DFT results

We ran Tersoff (force field) on GeSi$_{5}$ (Imm2, no. 44) (uniaxially strained by +3% along [001]) and found that its frequency of the lowest Γ-point optical mode (negative values denote imaginary frequencies) is 170.1 cm-1.

When KScTi$_{2}$O$_{6}$ (Amm2, no. 38) is calculated with DFT-HSE06, the theoretical electronic band gap is 4.00 eV.

When ordered In$_{0.5}$Al$_{0.5}$N (P3m1, no. 156) (uniaxially strained by +1.5% along [0001]) is calculated with GW (G0W0 from PBE), the theoretical electronic band gap is 1.53 eV. As measured, In0.5Al0.5N (alloy, wurtzite, P63mc) has an optical gap of 2.56 eV (film, sputtered on sapphire, degenerate n-type 10^20-10^21 cm-3, Burstein-Moss shifted).

When In$_{2}$CdO$_{4}$ (I4/mmm, no. 139) (under an applied pressure of 4 GPa) is calculated with DFT-PBEsol, the cell length a is 4.037 Å, the c is 10.89 Å, the crystallographic density D$_{x}$ is 7.600 g/cm3, the mean distance to the closest neighbouring atom is 2.157 Å and the average distance from the In site to its 4 nearest neighbors is 2.260 Å. As measured, In2CdO4 (spinel, Fd-3m) at ambient pressure has a density of 6.92 g/cm³ (powder).

When zinc blende gallium(III) arsenide (F-43m, no. 216) (uniaxially strained by +1.6% along [110], zero transverse strain) is calculated with DFT (LDA), the frequency of the lowest Γ-point optical mode (negative values denote imaginary frequencies) is 264.4 cm-1.

We ran DFT-PBEsol on silicon diselenide (C2, no. 5) and found that its average volume per atom is 30.7 Å^3/atom. Experimentally, SiSe2 (Ibam) has a volume of 28.28 Å³/atom (diffraction).

We ran PET-OMat-S (machine-learned potential) on CoIrSi2 (P21) (remark: without LO-TO splitting) and found that its ω$_{max}$(Γ) is 412 cm-1.

We ran DFT-PBE on CoNiGe$_{2}$ (Pmn2$_{1}$, no. 31) ((001)-plane biaxial strain: +1%) and found that its cell length a is 3.440 Å, its length of lattice vector b is 5.371 Å, its c is 5.890 Å, its crystallographic density D$_{x}$ is 8.023 g/cm3, its mean distance to the closest neighbouring atom is 2.348 Å and its minimum first-shell distance around Ni is 2.337 Å.

We ran DFT-r2SCAN on Li$_{3}$Ag$_{3}$PAs (P3m1, no. 156) and found that its average DOS within approximately ±0.2 eV of the Fermi level is 0.025 states/eV per atom.

We ran DFT-PBEsol on SbScAl2O6 (R3) and found that its conduction-band effective mass is 0.77 m_0.

We ran PET-OMat-S (machine-learned potential) on AlGaNP (Pm, no. 6) (+2.25% [001]/[100] shear strain) and found that its elastic strain energy is 1.287 meV atom⁻¹ and its tangential stress is 1.133 GPa.

We ran MACE-MPA-0 (machine-learned potential) on platinum monogermanide (P2$_{1}$3, no. 198) and found that its maximum zone-centre phonon frequency ω$_{max}$ of the modelled cell is 158.7 cm-1.

When ZrRuNiSi$_{2}$ (I-4m2, no. 119) is calculated with PET-OMat-S (machine-learned potential), the bulk modulus B is 174 GPa.

We ran PET-MAD-S 1.6 (machine-learned potential) on Hf3TaC4 (P4/mmm) and found that its average volume per atom is 12.1 Å^3/atom.

When brannerite cadmium metavanadate is calculated with DFT-HSE06, the theoretical E$_{g}$^dir is 3.560 eV.

When InGaPAs (P-4m2, no. 115) ((001)-plane biaxial strain: +1.5%) is calculated with DFT (LDA), the elastic strain energy is 3.379 meV atom⁻¹ and the avg. in-plane stress (+ = tension) is 1.511 GPa.